DFT results

| compound | symmetry | case | method | remark | directionally averaged hole effective mass (harmonic mean) [mₑ] | observed |
|---|---|---|---|---|---|---|
| cubic NaSrSb | No. 216 | - | r2SCAN | doubtful | 3.299 | - |
| tetragonal Na2SrCaSb2 | No. 115 | 3/3 superlattice | PBEsol | doubtful | 3.911 | - |
| RbKNb2O6 | Amm2 | 1 + 1 superlattice | PBEsol | doubtful | 1.599 | - |
| KTiO3 | C2/m | - | HSE06 | doubtful | 3.219 | - |
| rhombohedral ZnCdGa2O5 | No. 160 | 1/1 superlattice | r2SCAN | - | 1.071 | - |
| rhombohedral CsScO2 | No. 166 | - | HISS | - | 0.991 | - |
| TlRbLi2Te2 | P4mm | - | PBEsol | - | 0.437 | - |
| monoclinic Li2Au2SeS | No. 12 | 2/2 superlattice | r2SCAN | - | 0.442 | - |
| orthorhombic SnGeO4 | No. 65 | - | r2SCAN | - | 1.374 | - |
| ZnCN2 | R-3m | - | r2SCAN+D3(BJ) | doubtful | 0.881 | - |
| KNaIn2As2 | P21/m | 2 + 2 superlattice | PBEsol | doubtful | 0.713 | - |
| 2H delafossite cuprous aluminate | - | - | r2SCAN | doubtful | 4.988 | CuAlO2 (delafossite 3R, R-3m): hole mass = 0.6 m_e (single crystal, in the basal plane, 300 K, ARPES) |
| monoclinic Ca2Mg2TaNbN6 | No. 5 | 1/1 superlattice | MS-B86bl | - | 0.594 | - |
| monoclinic Pb3SeSI2 | No. 8 | 1/1 superlattice | r2SCAN | - | 0.460 | - |
| orthorhombic Mg2SeS | No. 29 | 2/2 superlattice | PBEsol | doubtful | 0.656 | - |
| tetragonal CdSiN2 | No. 122 | - | PBEsol+D3(BJ) | - | 0.995 | - |